DFT results

r2SCAN run on tetragonal ordered Ba₀.₂Sr₀.₈NbO₃ (space group P4/mmm, no. 123) finished: reflectivity at 450 nm = 6 %, reflectivity at 550 nm = 12 %, reflectivity at 633 nm = 82 %, reflectivity at 650 nm = 84 %
r2SCAN run on Ca4Au3Sn (space group R-3m) finished: volume per atom = 24.6 Å³ per atom
r2SCAN run on tetragonal La₂ScIr₃Ge₄ (space group P4̄m2, no. 115) finished: ωp = 4.11 eV, Fermi velocity vF (rms) = 4.78 ×10⁵ m/s, figure of merit ρ0λ = 14.8 ×10⁻¹⁶ Ω m², minimum plasma frequency = 2.32 eV, largest principal plasma frequency = 4.75 eV, electrical resistivity times electron mean free path (ρ·λ) for transport along the best axis = 11.4 ×10⁻¹⁶ Ω m²
HSE06 run on ZnH4C4O4 (space group C2) finished: computed electronic band gap = 6.90 eV
r2SCAN run on tetragonal ThIr₂Ge₂ (space group P4/nmm, no. 129) finished: shear modulus of elasticity = 69.6 GPa, Poisson ratio = 0.34, calculated density = 13.8 g/cc, incompressibility K = 189 GPa, AU = 0.07, ratio of bulk to shear moduli (K/G) = 2.72
r2SCAN run on orthorhombic AgInF₅ (space group Immm, no. 71) finished: Vzz at the Ag nucleus = 16.4 ×10²¹ V/m², EFG asymmetry parameter η at the Ag site = 0.38, Vzz at the In nucleus = -5.27 ×10²¹ V/m², EFG asymmetry parameter η at the In site = 0.87, unsigned quadrupole coupling constant (QCC) of In = 98.4 MHz, highest In NQR frequency = 15.4 MHz
r2SCAN run on monoclinic Y₆Pt₂N (space group P2₁/c, no. 14) finished: shortest Y–N bond length = 2.41 Å, shortest Y–Pt bond length = 2.82 Å
r2SCAN run on tetragonal Mo₈Mn (space group I4/mmm, no. 139) finished: nearest-neighbour Mo–Mo distance = 2.70 Å, shortest Mo–Mn bond length = 2.73 Å
r2SCAN+rVV10 shifted to the HSE06 gap run on triclinic C₁₁H₁₇ClPd (space group P1̄, no. 2) finished: n∞ = 1.81, high-frequency dielectric constant ε∞ = 3.29, index of refraction at 589 nm = 1.86, long-wavelength birefringence = 0.141, optical anisotropy Δn (589 nm) = 0.171, Abbe number Vd = 27
r2SCAN run on orthorhombic V₁₂ZnSn₃ (space group Pmmm, no. 47) finished: Bader partial charge averaged over V sites = 0.40 e, Bader partial charge averaged over Zn sites = -1.00 e, Bader partial charge averaged over Sn sites = -1.28 e
r2SCAN run on Y4Rh3Ag (space group P4/mmm) finished: ωp = 4.45 eV, Fermi velocity vF (rms) = 5.35 ×10⁵ m/s, figure of merit ρ0λ = 14.7 ×10⁻¹⁶ Ω m², minimum plasma frequency = 4.27 eV, largest principal plasma frequency = 4.54 eV, electrical resistivity times electron mean free path (ρ·λ) for transport along the best axis = 13.3 ×10⁻¹⁶ Ω m²
r2SCAN run on Y2WIr3 (space group P63/mmc) finished: Y 4d orbital occupancy per atom = 2.2, centre of gravity of the occupied Y 4d states with respect to the Fermi energy = -2.78 eV, W 5d orbital occupancy per atom = 4.9, centre of gravity of the occupied W 5d states with respect to the Fermi energy = -3.07 eV, Ir 5d orbital occupancy per atom = 7.9, centre of gravity of the occupied Ir 5d states with respect to the Fermi energy = -3.28 eV
r2SCAN+rVV10 run on K4FeSe4 (space group P42/nmc) finished: average Bader volume per K atom = 22.7 Å3, average Bader volume per Fe atom = 12.2 Å3, average Bader volume per Se atom = 44.9 Å3
r2SCAN run on SrGa (space group P-1) finished: real relative permittivity (n² − k²) at 633 nm = -0.79, imaginary part of the dielectric constant at a wavelength of 633 nm = 19
r2SCAN run on Cs2BaOsO6 (space group Fm-3m) finished: bandgap pressure coefficient αP = 7.9 meV/GPa, computed dE_g/d ln V = -0.55 eV, computed slope of the minimum direct gap vs. ln(V/V0) = -0.59 eV, incompressibility K = 69.9 GPa
r2SCAN+rVV10 run on tetragonal Ba₈H₂As₄O (space group I4/mmm, no. 139) finished: computed electronic band gap = 0.93 eV
r2SCAN run on Rh4In3Sn (space group I4/mmm) finished: ωp = 5.61 eV, Fermi velocity vF (rms) = 7.83 ×10⁵ m/s, figure of merit ρ0λ = 13.3 ×10⁻¹⁶ Ω m², minimum plasma frequency = 4.78 eV, largest principal plasma frequency = 6.99 eV, electrical resistivity times electron mean free path (ρ·λ) for transport along the best axis = 8.67 ×10⁻¹⁶ Ω m²
r2SCAN run on orthorhombic Ta₂Nb₃W₃ (space group Immm, no. 71) finished: ħω_p (intraband, unscreened) = 6.91 eV, minimum unscreened plasma energy over polarizations = 6.15 eV, lowest plasmon excitation energy = 14.39 eV, −ε1/ε2 at 633 nm = 0.11, solar absorptance of an opaque sample = 34 %, VLT (10 nm film) = 21 %
r2SCAN shifted to the HSE06 gap run on KAcCr2O8 (space group P-3m1) finished: direct optical absorption onset E_onset at 1 μm⁻¹ = 4.29 eV, computed onset–gap separation (E_onset − E_gap) = 0.01 eV, direct optical absorption onset E_onset at 10 μm⁻¹ = 4.37 eV, 589 nm absorption coefficient due to k-conserving transitions = 0.00 per μm, ideal solar conversion efficiency of a 0.5 micron thick PV cell without phonon-assisted absorption = 0.0 %
r2SCAN run on orthorhombic La₃Rh₃Sn (space group Cmcm, no. 63) finished: real relative permittivity (n² − k²) at 633 nm = 2.8, imaginary part of the dielectric constant at a wavelength of 633 nm = 19
r2SCAN+rVV10 run on La8Sn3Sb3 (space group C2) finished: La 5d orbital occupancy per atom = 2.1, centre of gravity of the occupied La 5d states with respect to the Fermi energy = -2.02 eV, La 4f orbital occupancy per atom = 0.1, centre of gravity of the occupied La 4f states with respect to the Fermi energy = -1.53 eV, Sn 5s orbital occupancy per atom = 1.3, centre of gravity of the occupied Sn 5s states with respect to the Fermi energy = -7.02 eV
r2SCAN shifted to the HSE06 gap run on trigonal Cs₂Pb₂Ti₂O₇ (space group P3̄m1, no. 164) finished: n∞ = 1.92, high-frequency dielectric constant ε∞ = 3.67, index of refraction at 589 nm = 1.97, long-wavelength birefringence = 0.084, optical anisotropy Δn (589 nm) = 0.099, Abbe number Vd = 24
r2SCAN run on rhombohedral Mg₂Ni₃Sn₂ (space group R3m, no. 160) finished: ρλ figure of merit along the worst transport axis = 13.7 ×10⁻¹⁶ Ω m²
r2SCAN+U run on orthorhombic KSr₂UO₅ (space group Immm, no. 71) finished: average Bader volume per K atom = 22.0 Å3, average Bader volume per Sr atom = 18.2 Å3, average Bader volume per U atom = 15.1 Å3, average Bader volume per O atom = 17.6 Å3
HSE06 run on tetragonal Ga₂GePo (space group I4̄2d, no. 122) finished: computed electronic band gap = 0.21 eV
r2SCAN shifted to the HSE06 gap run on orthorhombic LaMnN₂ (space group Pmmn, no. 59) finished: refractive index n along [100] at λ = 589 nm = 4.16, nb(589 nm) = 4.26, refractive index n in the crystallographic c direction at λ = 589 nm = 3.77
r2SCAN run on tetragonal YNiAl₅ (space group P4/mmm, no. 123) finished: C_abs/V of a small sphere in water (400–700 nm) = 11 μm²/μm³, C_abs/V of a small sphere in water (700–1350 nm) = 5.8 μm²/μm³
r2SCAN run on orthorhombic BaPd₂Sn₅ (space group Immm, no. 71) finished: Sn 5p orbital occupancy per atom = 2.6, centre of gravity of the occupied Sn 5p states with respect to the Fermi energy = -3.19 eV
r2SCAN+rVV10 run on tetragonal Sr₂Ag₄SnBi₃ (space group P4̄m2, no. 115) finished: N(EF) with SOC = 0.22 per eV per atom
r2SCAN run on monoclinic La₃ThPa₂N₆ (space group C2/m, no. 12) finished: shortest Pa–N bond length = 2.37 Å, shortest Th–N bond length = 2.51 Å, shortest La–N bond length = 2.66 Å
r2SCAN run on monoclinic Sr₃Au₃In₈ (space group C2/m, no. 12) finished: computed E_gap with SO coupling = 0.00 eV
r2SCAN+rVV10 run on tetragonal Pu(IO₃)₄ (space group P4₂/n, no. 86) finished: volume per atom = 14.8 Å³ per atom [observed: volume = 15.14 Å³/atom (193 K, diffraction)]